{"compound": "α-CuN3", "method": "BLYP", "remark": "of the electrons alone, at long wavelengths", "real part of the refractive index": 1.32, "birefringence": 0.529}
{"compound": "Ag6Mo10O33", "space_group": "P-1", "method": "BLYP", "remark": "it relaxed far from the starting structure; of the electrons alone, at long wavelengths", "real part of the refractive index": 2.11, "birefringence": 0.295}
{"compound": "chalcopyrite ZnSnSb2", "system": "geometry optimized at the r²SCAN+rVV10 level", "method": "r2SCAN+rVV10 with independent particles and HSE06's gap", "remark": "at long wavelengths", "real part of the refractive index": 3.93, "birefringence": 0.0486}
{"compound": "beta-Ga2O3", "space_group": "C2/m", "method": "DFT (LDA)", "remark": "of the electrons alone, at long wavelengths", "real part of the refractive index": 2.02, "birefringence": 0.0270, "experimental value": "refractive index 1.89 (β)"}
{"compound": "TbPO4", "space_group": "I41/amd", "method": "PBE0", "remark": "of the electrons alone, at long wavelengths", "real part of the refractive index": 1.74, "birefringence": 0.0990, "experimental value": "refractive index 1.677 (at 589 nm, in the basal plane)"}
{"compound": "K2Mo2O7", "space_group": "P-1", "method": "DFT-PBEsol", "remark": "of the electrons alone, at long wavelengths", "real part of the refractive index": 1.83, "birefringence": 0.248}
{"compound": "rock-salt CaS", "space_group": "Fm-3m", "method": "DFT-r2SCAN", "remark": "of the electrons alone, at long wavelengths", "real part of the refractive index": 2.14, "birefringence": 0.000}
{"compound": "ZrTe3O8", "space_group": "Ia-3", "method": "r2SCAN+D3", "remark": "of the electrons alone, at long wavelengths", "real part of the refractive index": 2.11, "birefringence": 0.000}
{"compound": "KTaO3", "space_group": "Pm-3m", "method": "BLYP", "remark": "of the electrons alone, at long wavelengths", "real part of the refractive index": 2.32, "birefringence": 0.000, "experimental value": "refractive index 2.2256 (single crystal, at 633 nm, refractive index at 1539 nm)"}
{"compound": "BaY2ZnO5", "space_group": "Pnma", "method": "DFT-HSE06", "remark": "of the electrons alone, at long wavelengths", "real part of the refractive index": 1.99, "birefringence": 0.0173}
{"compound": "Bi2ZnB2O7", "space_group": "Pba2", "system": "on the r2SCAN structure", "method": "r2SCAN with independent particles and HSE06's gap, at 589 nm", "real part of the refractive index": 2.09, "birefringence": 0.0429}
{"compound": "cubic RbMnF3", "system": "at the r2SCAN+U geometry", "method": "r2SCAN+U with independent particles and G0W0's gap, at 589 nm", "real part of the refractive index": 1.49, "birefringence": 0.000, "experimental value": "refractive index 1.478 (at 589 nm)"}
{"compound": "Mg2Si", "space_group": "Fm-3m", "method": "B3LYP", "remark": "of the electrons alone, at long wavelengths", "real part of the refractive index": 3.54, "birefringence": 0.000, "experimental value": "refractive index 3.65"}
{"compound": "Al2Mo3O12", "space_group": "P21/c", "system": "on the r2SCAN+D4 structure", "method": "DFT-r2SCAN", "remark": "of the electrons alone, at long wavelengths", "real part of the refractive index": 1.76, "birefringence": 0.0216}
{"compound": "halite (NaCl)", "method": "PBE+D3", "remark": "of the electrons alone, at long wavelengths", "real part of the refractive index": 1.59, "birefringence": 0.000, "experimental value": "refractive index 1.544 (halite, cubic, at 589 nm)"}
{"compound": "Ba3NiTa2O9", "space_group": "P-3m1", "method": "DFT-HSE06", "remark": "of the electrons alone, at long wavelengths", "real part of the refractive index": 2.08, "birefringence": 0.0136}
{"compound": "ferroelectric LiNbO3", "method": "DFT-PBEsol", "remark": "of the electrons alone, at long wavelengths", "real part of the refractive index": 2.33, "birefringence": 0.0397, "experimental value": "refractive index 2.2 (at 1550 nm), size of the birefringence 0.09 (single crystal, at 589 nm)"}
{"compound": "calcite-type MgCO3", "method": "DFT-r2SCAN", "remark": "of the electrons alone, at long wavelengths", "real part of the refractive index": 1.62, "birefringence": 0.175, "experimental value": "refractive index 1.65 (magnesite, orientation-averaged, visible, relative to air), size of the birefringence 0.191 (magnesite, at 589 nm, uniaxial negative)"}
{"compound": "CdCl2-type CoCl2", "space_group": "R-3m", "system": "on the r2SCAN+U+rVV10 structure", "method": "r2SCAN+U+rVV10 with independent particles and HSE06's gap, at long wavelengths", "real part of the refractive index": 1.88, "birefringence": 0.0650, "experimental value": "refractive index 1.51 (at 630 nm)"}
{"compound": "BaEr2ZnO5", "space_group": "Pnma", "method": "DFT-PBE", "remark": "of the electrons alone, at long wavelengths", "real part of the refractive index": 2.13, "birefringence": 0.0218}
{"compound": "barite-type PbSO4", "method": "BLYP", "remark": "of the electrons alone, at long wavelengths", "real part of the refractive index": 1.86, "birefringence": 0.0366, "experimental value": "refractive index 1.8823 (anglesite, at 589 nm, anisotropic crystal), size of the birefringence 0.017 (anglesite, single crystal, at 589 nm, natural gem crystal)"}
{"compound": "Sr(N3)2", "space_group": "Fddd", "method": "DFT-r2SCAN", "remark": "of the electrons alone, at long wavelengths", "real part of the refractive index": 1.68, "birefringence": 0.362}
{"compound": "wurtzite ZnS", "space_group": "P63mc", "method": "B3LYP", "remark": "of the electrons alone, at long wavelengths", "real part of the refractive index": 2.27, "birefringence": 0.0209, "experimental value": "ZnS (phase not stated): refractive index 2.36 (at 600 nm); ZnS (wurtzite, P63mc): size of the birefringence 0.02"}
{"compound": "BaGd2ZnO5", "space_group": "Pnma", "method": "HSE06+D3", "remark": "of the electrons alone, at long wavelengths", "real part of the refractive index": 2.03, "birefringence": 0.0226}